First-principles data

| compound | space group | case | measured | theory | remark | result |
|---|---|---|---|---|---|---|
| SrTiIrGa | #216 | - | - | DFT-LDA | - | orientationally averaged effective hole mass (harmonic average) 0.371 m0 |
| HgZn2CdSSe3 | #8 | - | - | AM05 | - | atomic volume 24.7 Å³ per atom |
| Si3CSn2 | #44 | - | - | r2SCAN meta-GGA | - | unit cell dimension a 3.805 Å; unit-cell parameter b 3.913 Å; unit-cell edge length c 16.65 Å; mass per unit volume 4.470 g/cm3; mean NN distance 2.316 Å; shortest C–neighbor distance in the first coordination shell 2.109 Å |
| CaAl4As4Se | #160 | - | - | r²SCAN+D3(BJ) | doubtful: it includes the strain energy of another functional's geometry | formation energy from the elements -0.81 eV per atom |
| In4AlPAs4 | R3m | -3% uniaxial strain along [11-20], other dimensions held | - | PET-OMat-S (machine-learned potential) | - | total energy per atom referenced to zero strain 7.709 meV atom⁻¹; uniaxial stress (+ tensile, − compressive) -3.043 GPa |
| HfZrB4 | #47 | 1 + 1 superlattice | - | GGA-PBEsol | - | atomic volume 9.9 Å³ per atom |
| CoC2N2S2 | C2/m | at 0.5 GPa | CoC2N2S2 (C2/m) at ambient pressure: ordered moment = 3.02 μB (for Co, 1.5 K, neutron powder diffraction) | DFT-LDA | - | largest on-site spin moment 0.648 Bohr magnetons |
| tin monoxide | #31 | +0.75% shear strain between [100] and [010] | - | DFT-LDA | - | lowest optical-branch frequency at the BZ center (negative for an imaginary mode) 100.1 1/cm |